compound & space group & system & method & remark & volume [Å³/atom] & expt. \\
\hline
MoAl & Fd-3m & - & vdW-DF3-opt1 & - & 14.8 & - \\
SnGe5Se5Te & P3m1 & at 1 GPa & PET-OMAD-S (machine-learned potential) & - & 22.8 & - \\
Cs2O & Fm-3m & - & PET-OMAD-S (machine-learned potential) & - & 29.0 & Cs2O (R-3m): volume 33.10 Å³/atom (diffraction) \\
CaPtP & P6_3/mmc & - & DFT-r2SCAN & - & 20.0 & - \\
Sc3Pt2Mg & P4/mmm & - & MS1 & - & 19.4 & - \\
HfRh2Zn & Immm & - & DFT-HSE06 & - & 15.1 & - \\
V2Sn & I4/mmm & -2% biaxial strain in the (100) plane & DFT-PBEsol & - & 15.1 & - \\
Pd2AuZn3 & P4/mmm & - & DFT-HSE06 & - & 14.8 & - \\
Sr2TaNbO7 & Cm & - & DFT-r2SCAN & - & 17.8 & - \\
AlB3P2Sb2 & Cmm2 & at 3 GPa & DFT-HSE06 & - & 16.4 & - \\
In4SOTe4 & Imm2 & - & r2SCAN+D3(BJ) & - & 39.5 & - \\
ScAgZn2 & F-43m & - & MACE-MPA-0 (machine-learned potential) & - & 17.1 & - \\
ZnHg3SSe2Te & Pmm2 & - & DFT-r2SCAN & - & 28.0 & - \\
pyrite-type PtSb2 & Pa-3 & - & DFT-r2SCAN & - & 22.9 & volume 22.28 Å³/atom (diffraction) \\
YPd4Ag & F-43m & - & vdW-DF3-opt1 & - & 17.2 & - \\
LaOBr & P4/nmm & at 0.5 GPa & r2SCAN+D3(BJ)-ATM & - & 21.2 & LaOBr (P4/nmm) at ambient pressure: volume 21.31 Å³/atom (diffraction) \\
Sc2InAlN4 & C2/m & -1.6% uniaxial strain along [100] & BEEF-vdW & - & 11.1 & - \\
SrGeO3 & Pm-3m & - & DFT-HSE06 & - & 10.9 & SrGeO3 (C2/c): volume 15.91 Å³/atom (293 K, diffraction) \\
rutile-type RuO2 & - & +3% biaxial strain in the (110) plane & MACE-MPA-0 (machine-learned potential) & - & 11.4 & unstrained RuO2 (P42/mnm): volume 10.46 Å³/atom (diffraction) \\
Na2CuSiS2Se2 & Fmm2 & - & DFT-r2SCAN & - & 23.6 & - \\
MgZnPb2Br8 & C2/m & - & HSE06+D3(BJ) & - & 29.4 & - \\
TaIrPtZn & I-4m2 & - & AM05 & - & 14.7 & - \\
ordered MgS0.5Se0.5 & R-3m & at 2.5 GPa & PET-OMAD-S (machine-learned potential) & - & 18.2 & - \\
CaFI & P4/nmm & - & DFT-PBEsol & - & 23.8 & - \\
A15 Mo3Ge & - & - & mBEEF & - & 14.7 & - \\
SrAl2Te4 & P4/nbm & - & DFT-r2SCAN & - & 33.8 & - \\
LiBiTi2O6 & P4mm & - & LDA+U & doubtful: it relaxed to a cell whose proportions differ from the given one's by over 8% & 11.8 & - \\
TaSi5C6 & P3m1 & - & DFT-r2SCAN & - & 11.0 & - \\
K5CuSb2 & R-3m & - & DFT-PBEsol & - & 34.9 & - \\
Ba2Sr4Se3Te3 & C2/m & - & DFT-PBEsol & - & 34.7 & - \\
Ta3Hg & Pm-3n & - & r2SCAN-L & - & 18.6 & - \\
V3S2 & I4/mmm & - & r2SCAN+D3(BJ) & - & 14.3 & - \\